Simulation summary

formula; space group; theory; result; experimental value
K3Tl3CdI8; R-3m, no. 166; r2SCAN+rVV10; energy of formation -1.1 eV per atom; -
V4O7F5; P1; r2SCAN+U; "elastic constant (C44) 37.9 GPa; elastic constant (C55) 59.0 GPa; elastic constant (C66) 34.5 GPa; elastic constant (C14) 20.5 GPa; elastic constant (C15) -2.1 GPa; elastic constant (C16) 0.3 GPa"; -
Sr2GaVO6; Fm-3m, no. 225; r2SCAN + SOC; "valence split off energy 0.019 eV; valence spin splitting 0.00 meV; valence spin splitting coefficient α 0.00 eV Å; conduction spin splitting 0.00 meV; conduction spin splitting coefficient α 0.00 eV Å"; -
Rb2PbAs2O7; C2/c; DFT (r2SCAN); "energy above hull 0.0 meV/atom; cohesive energy 4.15 eV/atom; density 5.00 g/cm³; formation energy with spin-orbit coupling -1.625 eV/atom"; -
Sc3AgC; Pm-3m; DFT (r2SCAN); "plasma frequency 2.83 eV; rms Fermi velocity 3.13 ×10⁵ m/s; resistivity times mean free path 20.8 ×10⁻¹⁶ Ω m²; spin polarisation of current -58 %"; -
RbAgF4; I4/mcm; DFT (r2SCAN); "electron mass (in the ab plane) 14 m_e; electron mass (along c) 4.7 m_e"; -
Sr3Ni; Cmcm; r2SCAN+rVV10; "mean Bader charge (Sr) 0.78 e; mean Bader charge (Ni) -2.35 e"; -
SnSbO4; I41md, no. 109; DFT (r2SCAN); states at Fermi level with spin-orbit coupling 0.10 per eV per atom; -
ZrCo3Al2; P4/mmm; DFT (r2SCAN); "plasma frequency 3.51 eV; rms Fermi velocity 4.06 ×10⁵ m/s; resistivity times mean free path 18.7 ×10⁻¹⁶ Ω m²; lowest plasma frequency 3.30 eV; highest plasma frequency 3.88 eV; resistivity times mean free path along best axis 16.1 ×10⁻¹⁶ Ω m²"; -
BiSc6Te5; C2/m, no. 12; r2SCAN+rVV10; "elastic constant (C11) 113 GPa; elastic constant (C12) 38.1 GPa; elastic constant (C13) 55.8 GPa; elastic constant (C22) 113 GPa; elastic constant (C23) 55.5 GPa; elastic constant (C33) 95.6 GPa"; -
Nb3Au2; I4/mmm, no. 139; DFT (r2SCAN); volume 18 Å³ per atom; volume = 17.34 Å³/atom (diffraction)
Ba2EuAlO5; P21, no. 4; DFT (r2SCAN); mean electron mass 8.40 electron masses; -
ZrTeSe2; P21/m, no. 11; r2SCAN+rVV10; "field gradient Vzz (Zr) 1.29 ×10²¹ V/m²; field gradient's asymmetry (Zr) 0.63; quadrupole coupling size (Zr) 5.50 MHz; highest NQR line (Zr) 1.55 MHz; field gradient Vzz (Te) 79.9 ×10²¹ V/m²; field gradient's asymmetry (Te) 0.04"; -
Sr2NiPt4Ge3; P-4m2, no. 115; DFT (r2SCAN); "electrons per atom (filled shells, Ni 3d) 8.8; band centre from the Fermi level (filled shells, Ni 3d) -1.63 eV; electrons per atom (filled shells, Pt 5d) 9.1; band centre from the Fermi level (filled shells, Pt 5d) -3.71 eV; electrons per atom (filled shells, Ge 4s) 1.5; band centre from the Fermi level (filled shells, Ge 4s) -9.16 eV"; -
BiMnPa2O8; I-4, no. 82; DFT (r2SCAN); "mean Bader basin volume (Bi) 16.6 Å³; mean Bader basin volume (Mn) 9.3 Å³; mean Bader basin volume (Pa) 15.0 Å³; mean Bader basin volume (O) 12.9 Å³"; -
C12H14CoLiN10O2; C2/c, no. 15; r2SCAN+rVV10 shifted to the HSE06 gap; "onset of direct absorption at 1 per μm 6.22 eV; theoretical onset above band gap 0.14 eV; onset of direct absorption at 10 per μm 6.69 eV; direct absorption at 589 nm 0.00 per μm; efficiency of an ideal solar cell 0.5 μm thick by direct absorption 0.0 %"; -
LuMn2Ge2; I4/mmm, no. 139; DFT (r2SCAN); "log moment slope with log volume 1.02; hydrostatic bulk modulus 81.1 GPa"; -
Sc2Pt3Ge2; Pbam, no. 55; DFT (r2SCAN); "mean Bader charge (Sc) 1.67 e; mean Bader charge (Pt) -1.15 e; mean Bader charge (Ge) 0.05 e"; -
La2Pd4AgSb3; P-4m2, no. 115; DFT (r2SCAN); "interband ε2 (0.5 eV) 67; interband ε2 (0.75 eV) 33; interband ε2 (1 eV) 19; interband ε2 (1.25 eV) 19; interband ε2 (1.5 eV) 17; interband ε2 (2 eV) 13"; -
BiMgGaS4; Imma, no. 74; DFT (r2SCAN); "quadrupole coupling size (Mg) 2.68 MHz; highest NQR line (Mg) 0.789 MHz; field gradient Vzz (Ga) 2.82 ×10²¹ V/m²; field gradient's asymmetry (Ga) 0.76; quadrupole coupling size (Ga) 11.6 MHz; highest NQR line (Ga) 6.37 MHz"; -
Ni3CuGe; Cmcm; DFT (r2SCAN); "nearest neighbours (Ni–Cu) 2.45 Å; nearest neighbours (Ni–Ge) 2.46 Å"; -
Cs2AgCaF6; P4/mmm, no. 123; DFT (r2SCAN); "mean Bader charge (Cs) 0.91 e; mean Bader charge (Ag) 1.23 e; mean Bader charge (Ca) 1.67 e; mean Bader charge (F) -0.79 e"; -
LaMg3Ni2; C2/m; DFT (r2SCAN); "reflectance (450 nm) 61 %; reflectance (550 nm) 63 %; reflectance (633 nm) 61 %; reflectance (650 nm) 60 %"; -
Ba4Ir; I41/amd, no. 141; DFT (r2SCAN); "resistivity times mean free path along worst axis 42.8 ×10⁻¹⁶ Ω m²; spin polarisation of current -4 %"; -
Rb2NaZn2H5C4O14; P21/c, no. 14; hybrid DFT (HSE06); theoretical band gap 6.3 eV; -
LiTlFeBr4; I-4; r2SCAN+U+rVV10 shifted to the HSE06 gap; "refractive index at long wavelengths 1.90; electronic permittivity 3.61; refractive index at 589 nm 1.95; birefringence at long wavelengths 0.061; birefringence at 589 nm 0.067; Abbe number 22"; -
Hf3Al3C; Fd-3m, no. 227; DFT (r2SCAN); "mean Bader charge (Hf) 1.36 e; mean Bader charge (Al) -0.62 e; mean Bader charge (C) -2.22 e"; -
KTl; P63/mmc, no. 194; DFT (r2SCAN); "wavelength (dip in reflectance) 460 nm; reflectance (dip in reflectance) 41 %"; -
CsTlTe2; I4/mcm; hybrid DFT (HSE06); "theoretical least direct gap 1.52 eV; theoretical band gap with spin-orbit coupling 0.65 eV; theoretical least direct gap with spin-orbit coupling 1.48 eV"; -
Sc3Au2Al3; P-62m; DFT (r2SCAN); "quadrupole coupling size (Al) 6.87 MHz; highest NQR line (Al) 1.98 MHz"; -
AgZn2GaS4; I-42m, no. 121; DFT (r2SCAN); "elastic constant (C11) 99.1 GPa; elastic constant (C12) 62.7 GPa; elastic constant (C13) 63.1 GPa; elastic constant (C33) 94.8 GPa; elastic constant (C44) 38.3 GPa; elastic constant (C66) 40.7 GPa"; -
Tl3MnV2F9; P-3m1; r2SCAN+U; volume 15 Å³ per atom; -